According to PET-OMAD-S (machine-learned potential), tetragonal zirconium oxysulfide (No. 129) (ε = -3% along [110], all other strain components zero) has an energy relative to the unstrained cell of 12.52 meV/atom and a uniaxial stress, positive in tension of -10.50 GPa.

According to DFT (PBEsol), Ag$_{4}$BN$_{2}$Cl (No. 123) (remark: without LO-TO splitting) has a top optical phonon of 1453 cm⁻¹.

At the DFT (PBE) level, AlCu (No. 123) ((110) biaxial strain, ε = +2%) shows a lattice constant a of 2.875 Å, a lattice constant c of 3.354 Å, a density of 5.427 g/cm³, a mean distance to the nearest neighbour of 2.611 Å, a shortest distance from Cu to its first shell of neighbours of 2.611 Å and a longest distance from Cu to its first shell of neighbours of 2.875 Å. As measured, unstrained AlCu (η, C2/m) has a density of 5.31 g/cm³.

At the DFT (PBEsol) level, potassium tetrafluoronickelate(II) (No. 139) (remark: not the ground state) shows a volume of 14.8 Å³ per atom. When it is measured, the volume is 14.99 Å³/atom (diffraction).

According to r2SCAN meta-GGA, LiCoAl$_{2}$ (No. 225) has a bulk modulus of 119 GPa.

According to DFT (PBEsol), SnPbSeTe (No. 11) ((100) biaxial strain, ε = -2.4%) has a volume of 28.8 Å³ per atom.

At the PBE+D3(BJ) level, Bi$_{2}$Sb$_{2}$P$_{3}$I$_{3}$ (No. 8) shows a lattice constant a of 21.79 Å, a lattice constant b of 3.889 Å, a lattice constant c of 7.217 Å, a density of 6.205 g/cm³, a mean distance to the nearest neighbour of 2.718 Å and a β of the conventional cell of 96.62 °.

According to PBE+D3(BJ), HfTiI$_{8}$ (No. 3) (ε = +1% along [100], all other strain components zero) (remark: doubtful) has a mean electron mass of 2.20 electron masses.

According to DFT (PBE), HfZrSnS6 (P3m1) has a density of states within about 0.2 eV of the Fermi level of 0.389 states/eV per atom.

According to DFT (PBE), Sn$_{3}$Si (No. 186) has a volume of 32.2 Å³ per atom.

According to DFT (PBEsol), Al$_{7}$PAs$_{5}$Sb (No. 8) (same cell size and shape as Ga$_{7}$PAs$_{5}$Sb) (remark: doubtful: the gap is so narrow that the bands may be inverted) has a mean electron mass of 0.32 electron masses.

At the SevenNet-0 (machine-learned potential) level, Hf$_{3}$Zr$_{2}$O$_{10}$ (No. 166) (at 4 GPa) shows a volume of 10.9 Å³ per atom.

At the DFT (PBE) level, LN-type zinc metatitanate (+0.5% [1$\bar{1}$00] uniaxial strain) shows a mean transverse strain of -0.171 %.

At the r2SCAN meta-GGA level, HgMgSe$_{2}$ (No. 186) (remark: doubtful: it includes the strain energy of another functional's geometry) shows an energy of formation of -0.86 eV per atom.

According to revPBE, vanadium dioxide (No. 225) has a volume of 9.2 Å³ per atom. Experimentally, VO2 (P21/c) has a volume of 9.79 Å³/atom (diffraction).

At the DFT (PBEsol) level, Ca2SnZrO6 (Fm-3m) shows a lattice constant a of 8.114 Å, a density of 4.800 g/cm³, a mean distance to the nearest neighbour of 2.190 Å, a shortest distance from Zr to its first shell of neighbours of 2.040 Å and a longest distance from Zr to its first shell of neighbours of 2.040 Å.

According to DFT-LDA, Nb$_{2}$MoN$_{3}$ (No. 187) (+3% [1$\bar{1}$00] uniaxial strain) has a density of states within about 0.4 eV of the Fermi level of 0.386 states/eV per atom.

According to DFT (PBE), cadmium indium selenide (No. 39) has an energy relative to the I-42m order of 8.209 meV/atom.

At the GFN1-xTB (tight binding) level, hcp Ag (P63/mmc) shows a volume of 18.9 Å³ per atom. Experiment gives Ag (P63/mmc) a volume of 17.81 Å³/atom (diffraction).

At the DFT (PBE) level, wurtzite gallium phosphide ((0001) biaxial strain, ε = -1.5%) shows a strain normal to the (0001) plane of 0.535 %.

According to DFT (PBEsol), Cd2STe (P3m1) has a lattice constant a of 4.338 Å, a lattice constant c of 7.125 Å, a density of 5.499 g/cm³, a mean distance to the nearest neighbour of 2.592 Å, a shortest distance from Cd to its first shell of neighbours of 2.513 Å and a longest distance from Cd to its first shell of neighbours of 2.804 Å.

At the DFT (PBEsol) level, Ca2NBr (R-3m) (+2.25% biaxial strain in the (0001) plane, other dimensions held) shows a computed band gap of 2.38 eV.

At the SevenNet-0 (machine-learned potential) level, TaMoW$_{2}$ (No. 10) shows a shear modulus (Hill average) of 44.12 GPa, a Young's modulus (Hill average) of 125.3 GPa, a Poisson's ratio (Hill average) of 0.420, a longitudinal speed of sound in a polycrystal of 4.460 km/s, a transverse speed of sound in a polycrystal of 1.655 km/s and an elastic Debye temperature of 219.2 K.

According to DFT-LDA, SbVTe4 (Pmn21) (-3% biaxial strain in the (001) plane) has a density of states within about 0.4 eV of the Fermi level of 0.685 states/eV per atom.

At the DFT (PBEsol) level, InScO3 (R-3c) shows a mean electron mass of 0.34 electron masses.

At the r2SCAN meta-GGA level, a sheet of CoCl2 (remark: without LO-TO splitting) shows a top optical phonon of 264 cm⁻¹.

At the r2SCAN+rVV10 level, TaMoSe$_{2}$Te$_{2}$ (No. 187) shows a density of states within about 0.2 eV of the Fermi level of 0.819 states/eV per atom.

According to optB88-vdW, InGaAlP$_{3}$ (No. 44) has a computed band gap of 1.42 eV.

At the DFT (PBE) level, InGaAl4Sb6 (P3m1) (-0.8% biaxial strain in the (0001) plane) shows a lattice constant a of 4.416 Å, a lattice constant c of 21.88 Å, a density of 4.596 g/cm³, a mean distance to the nearest neighbour of 2.701 Å, a shortest distance from Sb to its first shell of neighbours of 2.682 Å and a longest distance from Sb to its first shell of neighbours of 2.854 Å.

At the DFT (PBE) level, Zn2SeTe (R3m) shows a lattice constant a of 4.222 Å, a lattice constant c of 20.66 Å, a density of 5.270 g/cm³ and a mean distance to the nearest neighbour of 2.535 Å.

According to HSE06 hybrid DFT, ScGaN$_{2}$ (No. 156) has a computed smallest direct gap of 3.122 eV.

At the r2SCAN meta-GGA level, GeSiO$_{4}$ (No. 150) ((0001) biaxial strain, ε = -1.6%) shows a lattice constant a of 5.023 Å, a lattice constant c of 8.931 Å, a density of 2.803 g/cm³, a mean distance to the nearest neighbour of 1.659 Å, a shortest distance from Ge to its first shell of neighbours of 1.717 Å and a longest distance from Ge to its first shell of neighbours of 1.741 Å.